Computed values

With DFT (r2SCAN), we obtain for Sr2Fe2OS2Cl2 (I4/mmm) ([001] axis strained uniaxially by -2%) a lowest ω_opt(Γ) (< 0 if imaginary) of 62.53 cm-1.
With DFT (PBEsol), we obtain for ordered Ba0.5Ca0.5Se (R-3m) an elastic stiffness c33 of 74.72 GPa, an elastic stiffness c44 of 35.36 GPa, a ν_VRH of 0.255, a polycrystalline P-wave velocity of 4.172 km s⁻¹, a S-wave velocity of the polycrystalline material of 2.392 km s⁻¹ and a Debye temperature (elastic) of 254.5 K.
With DFT (r2SCAN), we obtain for HfPd3 (Pm-3m) an electron-phonon resistivity at 300 K of 13.5 μΩ-cm.
Calculations on In5P2As3 (I-4m2) (on the lattice of In5P2Sb3) with HISS yield a computed Eg (direct) of 0.360 eV. When In5P2As3 (alloy, F-43m) is measured, the band gap is 0.79 eV (film, 77 K, photoluminescence).
With hybrid DFT (HSE06), we obtain for WRuNi2 (I4/mmm) a density of states within about 0.2 eV of the Fermi energy of 0.709 states/eV per atom and an average Fermi velocity of 3.576 10⁵ m/s.
With DFT (PBEsol), we obtain for ordered In0.6Ga0.2Al0.2N (R3m) (biaxially strained by -1.5% in the (10-10) plane) a volume per atom of 13.4 Å^3/atom.
With hybrid DFT (HSE06), we obtain for Ba4Bi2O (I4/mmm) a lattice parameter a of 5.298 angstrom, a unit-cell edge length c of 18.64 angstrom, a crystallographic density Dx of 6.242 g/cm³, a mean nearest-neighbor separation of 3.062 angstrom and an average nearest-neighbor distance for barium atoms of 2.910 angstrom. Experiment gives it a = 5.266 Å (single crystal, 298 K, single-crystal X-ray diffraction).
Calculations on CsVN2 (Fd-3m) with rev-vdW-DF2 yield a maximum zone-centre phonon frequency ω_max of the modelled cell of 1006 cm-1.
With r²SCAN+D3(BJ), we obtain for Rb2ZrF4Cl2 (C2/m) (remark: doubtful) a hole effective mass (harmonic mean over directions) of 6.013 m0.
Calculations on Cd3PBrI2 (Pm) (-0.75% uniaxial strain along [010]) with DFT (PBEsol) yield an energy difference ΔE with respect to the unstrained lattice of 0.213 meV per atom and a uniaxial stress (+ tensile, − compressive) of -0.264 GPa.
With hybrid DFT (HSE06), we obtain for thallium(I) hexafluorophosphate (TlPF6) (R-3m) a computed energy gap of 7.50 eV.
Calculations on PbSn4Te5 (R-3m) with DFT (r2SCAN) yield a volume per atom of 32.9 Å^3/atom.